Ba₄Ga₄SnSe₁₂ (P-42₁c) by HSE06 => calculated E_g (direct) 2.41 eV; vs measured: band gap 2.16 eV (tetragonal)
trimagnesium diborate (Pnnm) by LDA => calculated E_g (direct) 5.92 eV
C15 ZrCr₂ by PBE => magnetic moment per atom 0.0 μ_B/atom
B6P (R-3m) by rVV10 => heat of formation -0.3 eV/atom; vs measured: formation enthalpy -129.7 kJ/mol, or -0.19204 eV/atom (298 K, from white phosphorus; uncertainty up to 25 kcal/mol; assumed Debye temperature used, vapour equilibrium)
CsCl-type HfCo by vdW-DF-cx => unit-cell edge length a 3.112 Å; vs measured: a = 3.164 Å (CsCl type)
bromargyrite (silver(I) bromide) by r2SCAN => electronic part of the relative permittivity (ε_el) 5.22; vs measured: electronic permittivity 4.62 (NaCl type)
caesium antimony bromide (P-3m1) by r2SCAN => heat of formation -1.4 eV/atom
Na₂MnGe₂Se₆ (I4/mcm) by r2SCAN => unit-cell edge length a 7.871 Å, c 19.107 Å; vs measured: a = 7.772, c = 19.077 Å (153 K, diffraction)
half-Heusler LiCdP (F-43m) by BLYP => heat of formation -0.5 eV/atom
spinel iron thiochromite by HSE06 => unit-cell edge length a 10.043 Å; vs measured: a = 9.966 Å (daubreeite, spinel type, 298 K, X-ray diffraction)
C15 ZrMo₂ (Fd-3m) by RPBE => heat of formation -0.1 eV/atom; vs measured: formation enthalpy -17.4 kJ/mol (powder, high-temperature direct synthesis calorimetry)
monoclinic NaSbS2 (C2/c), on the r2SCAN structure by HISS => calculated E_g (direct) 1.79 eV; vs measured: NaSbS2 (alloy, Fm-3m): smallest direct gap 2.0 eV (film, optical absorption)
rutile-type manganese difluoride by r²SCAN+D3 (remark: D3 may have made this false) => elastic stiffness constant C33 172 GPa, elastic stiffness constant C44 28.1 GPa, elastic stiffness constant C66 74.4 GPa; vs measured: C33 169.1 GPa (single crystal, 200 K, ultrasonic velocity), C44 32.01 GPa (single crystal, 200 K, ultrasonic velocity), C66 74.42 GPa (single crystal, 200 K, ultrasonic velocity)
NaInTe2 (I4/mcm) by B3LYP => unit-cell edge length a 8.633 Å, c 7.412 Å; vs measured: a = 8.33, c = 7.27 Å
rocksalt palladium monohydride by optB88-vdW => V/N 9 A^3/atom; vs measured: volume 8.52 Å³/atom (diffraction)
RbTbSe₂ (R-3m) by MS2 => unit-cell edge length a 4.213 Å, c 23.725 Å; vs measured: a = 4.22, c = 23.631 Å (153 K, X-ray diffraction)